Task: estimate the PBEsol result for a neutral oxygen vacancy (site 4 of 8) in NiFeBa4O8 in Pc (simulation box of 28 atoms).
Answer: electronic DOS in a window of about ±0.4 eV centered on the Fermi energy 0.272 states/eV per atom, spin polarization near EF -15.56 %, total spin magnetic moment of the cell 13.29 μ_B and maximum site-projected spin moment 2.884 μ_B

Q: What does r2SCAN give for FeTeSe in Pmn2_1?
A: The calculated lowest direct bandgap is 0.925 eV.

Experimentally, ZrTiO4 (alloy, Pbcn) has a band gap of 3.65 eV (diffuse reflectance at room temperature).
Q: What does GLLB-SC give for ZrTiO4 in Pmmm?
A: The calculated band gap is 3.89 eV.

Task: estimate the PBEsol result for a neutral chlorine vacancy in FePCl in Pmn2_1 (relative to the pure elements, supercell of 24 atoms) (remark: doubtful: it includes the strain energy of another functional's geometry).
Answer: formation enthalpy 2.97 eV

Task: estimate the PBEsol result for substitutional arsenic on the sulfur site (site 1 of 6) in Zn5CdS6 in P3m1 (1 of 18 replaced).
Answer: a-axis length 3.831 angstrom, lattice parameter c 19.09 angstrom, average of the 4 shortest interatomic distances from the doping site 2.431 angstrom and volume change per atom 0.591 %

Q: What does PBEsol give for V substituting for Cr in Cr3Ga in Pm-3n (1 in 24)?
A: The a-axis length is 4.542 angstrom, the average of the 14 shortest interatomic distances from the doping site is 2.648 angstrom and the volume change per atom is 0.458 %.

Task: estimate the PBEsol result for a Hg2SeTe(11-20) slab in R3m (6.7 Å thick layer).
Answer: mean distance to the closest neighbouring atom 2.660 angstrom, extent of the slab's atomic coordinates along the surface normal 5.019 angstrom and shortest interatomic contact 2.597 angstrom

Task: estimate the r2SCAN result for SnPb3S4 in P4/mmm.
Answer: a-axis length 4.197 angstrom and lattice parameter c 11.90 angstrom

In the lab, MoSSe (P3m1) shows an optical gap of 1.78 eV (film, 1 layer, 0 K, photoluminescence of the neutral exciton).
Q: What does PBE0 give for MoSSe in P-3m1 (under -3% of biaxial strain in the (0001) plane (on the ordered crystal's own axes))?
A: The calculated maximum gap around the Fermi energy is 1.948 eV and the calculated energy separation between the highest filled and lowest empty states is 1.948 eV.

Q: What does PBE give for an AlInNSb(11-20) slab in R3m (3.9 Å thick layer)?
A: The calculated band gap is 1.43 eV.

Task: estimate the r2SCAN result for Ge3C in R3m.
Answer: E_f 0.54 eV atom⁻¹

Task: estimate the PBE result for a dinickel germanide(10-10) slab in P6_3/mmc (3.5 Å thick layer).
Answer: calculated band gap 0.00 eV

In the lab, BaO (Fm-3m) shows an electron affinity of 1 eV.
Task: estimate the LDA result for the (001) surface of rock-salt BaO in Fm-3m (8.2 Å film).
Answer: electron affinity 1.32 eV

Task: estimate the rev-vdW-DF2 result for a Zr2SiGe(010) slab in P2_1/m (3.9 Å thick layer).
Answer: vacuum work function 4.10 eV

Q: What does r²SCAN+rVV10 give for a rhombohedral lanthanum oxide fluoride(0001) slab in R-3m (20.1 Å thick layer)?
A: The electron affinity is 1.37 eV.

Task: estimate the GLLB-SC result for a sheet of W2MoS5Te in Cm (1 layer).
Answer: hole effective mass mh* harmonically averaged over directions 0.530 m0

Q: What does PBEsol give for InBAl2Sb4 in Pmm2?
A: The a-axis length is 4.204 angstrom, the b-axis length is 8.550 angstrom, the lattice parameter c is 6.054 angstrom, the mass per unit volume is 5.088 g/cm³, the mean distance to the closest neighbouring atom is 2.499 angstrom and the average Sb nearest-neighbor distance is 2.412 angstrom.

Experimentally, ZrN (Fm-3m) has a formation enthalpy of -1.89 eV/atom (298 K).
Q: What does MACE-MPA-0 (machine-learned potential) give for zirconium(III) nitride in P6_3/mmc?
A: The E_f is -1.69 eV atom⁻¹.

Task: estimate the rSCAN result for TiZrBa2O6 in P4mm.
Answer: electron band mass 0.68 m0

Q: What does vdW-DF give for W2NbS6 in Cm (remark: doubtful: it includes the strain energy of another functional's geometry)?
A: The E_f is -0.97 eV atom⁻¹.

As measured, ZnSe (cubic, F-43m) has an electron affinity of 4.09 eV.
Q: What does r2SCAN give for the (11-20) surface of wurtzite ZnSe in P63mc (8.1 Å film)?
A: The electron affinity is 3.45 eV.

Q: What does optB86b-vdW give for a neutral silver vacancy in AgLi3 in Fm-3m (32-atom simulation cell, Ag-rich chemical potentials) (remark: doubtful: it includes the strain energy of another functional's geometry)?
A: The formation enthalpy is 0.94 eV.

Task: estimate the r²SCAN+SOC result for substitutional gallium on the silicon site (next to 1 Si) in Ba5Si3 in P4/ncc (1 of 12 replaced) (remark: doubtful: it includes the strain energy of another functional's geometry).
Answer: substitutional energy 0.35 eV

Q: What does MEAM (force field) give for NiCo2Fe3 in Cmmm (remark: doubtful: it relaxed to a cell whose proportions differ from the given one's by over 8%)?
A: The mean atomic volume is 11.6 Å³ per atom.